Calculated properties

formula	symmetry	case	theory	volume [Å^3/atom]	measured
In	P63/mmc	-	PBEsol	25.3	In (I4/mmm): volume 25.49 Å³/atom (diffraction)
ZrNb7	P2/m	-	SevenNet-0 (machine-learned potential)	18.8	-
Ga2SbCl	R-3m	-	PBEsol	24.0	-
monoclinic lithium metaborate	-	-1.5% uniaxial strain along [001]	PBEsol	9.1	unstrained LiBO2 (P21/c): volume 9.26 Å³/atom (diffraction)
ordered GaTe0.5Se0.5	P-6m2	at 3 GPa	PBEsol+D3	25.1	-
NbMoO5	Amm2	-1% biaxial strain in the (010) plane	PET-OMat-S (machine-learned potential)	13.9	-
Ca2ZrSnO6	I4/m	-	SevenNet-l3i5 (machine-learned potential)	13.4	-
8H-zinc monosulfide	-	-	PBE	20.2	volume 19.71 Å³/atom (8-layer polytype, diffraction)